Simulation summary

compound, symmetry, system, functional, remark, incompressibility [GPa], experiment
RuNiSi₂, "P4/mmm, tetragonal", -, SevenNet-l3i5 (machine-learned potential), -, 250, -
Fe₄CoMn₂Ni, "R3m, rhombohedral", -, MACE-MPA-0 (machine-learned potential), -, 140, -
ordered Ba₀.₅Sr₀.₅ZrO₃, "Amm2, orthorhombic", -, DFT-PBEsol, -, 149, -
Cs₂RbI₃, "I4/mmm, tetragonal", -, SevenNet-l3i5 (machine-learned potential), -, 8, -
In4P3As, R-3m, -, MACE-MPA-0 (machine-learned potential), -, 75, -
ordered Rb₁.₅K₁.₅CuO, "P4̄m2, tetragonal", -, AM05, -, 20, -
aluminum arsenide, -, -, GFN1-xTB (tight binding), -, 66, bulk modulus 74 GPa (X-ray diffraction in a diamond anvil cell)
ordered In₀.₅Ga₀.₅As₀.₂₅Sb₀.₇₅, "Cm, monoclinic", -, DFT-PBEsol, -, 50, -
ZnTe, P6222, -, MACE-MPA-0+D3(BJ) (machine-learned potential), -, 59, "ZnTe (zincblende, F-43m): bulk modulus 51 GPa"
ordered Zr₀.₅Ti₀.₅N, "P4/mmm, tetragonal", -, DFT-PBEsol, -, 277, -
rocksalt hafnium nitride, "Fm3̄m, cubic", -, AM05, -, 286, bulk modulus 306 GPa (rock salt)
SnPtS2Se2, C2/m, -, rVV10, -, 38, -
Mn₂FeNi₅, "Pmmm, orthorhombic", -, MEAM (force field), -, 172, -
Co₂CuAl₂, "R3m, rhombohedral", -, EAM (force field), -, 85, -
ZnPb₄Se₄S₄, "R3m, rhombohedral", -, PET-OMAD-S (machine-learned potential), -, 33, -
ordered GaP₀.₅As₀.₂₅Sb₀.₂₅, "Pm, monoclinic", at the lattice parameters of In₄P₂AsSb, PET-OMat-S+D3(BJ) (machine-learned potential), -, 19, -
Cs₂VPbBr₆, "Fm3̄m, cubic", -, DFT-PBEsol, -, 28, -
magnesium oxide, -, -, DFT-PBEsol, -, 161, "bulk modulus 163 GPa (periclase, adiabatic)"
germanium telluride, "Fm3̄m, cubic", at the lattice parameters of MnTe, DFT-r2SCAN, -, 64, unstrained GeTe (R3m): bulk modulus 35 GPa (synchrotron powder XRD in a diamond anvil cell)
ordered Mg₀.₅Zn₀.₅Sc₂O₄, "F4̄3m, cubic", -, SevenNet-l3i5 (machine-learned potential), -, 141, -
ordered InP₀.₁₂₅As₀.₈₇₅, "Pm, monoclinic", -, PET-OMAD-S (machine-learned potential), -, 55, -
PtCu₄, "Immm, orthorhombic", -, EAM (force field), doubtful: it relaxed to a cell whose proportions differ from the given one's by over 8%, 142, -
ordered MgCu₂S₁.₅Se₁.₅, "P3m1, trigonal", -, PET-MAD-S 1.6 (machine-learned potential), -, 67, -
VRuSb, "F4̄3m, cubic", at the lattice parameters of NbRuSb, r2SCAN+SOC, -, 121, -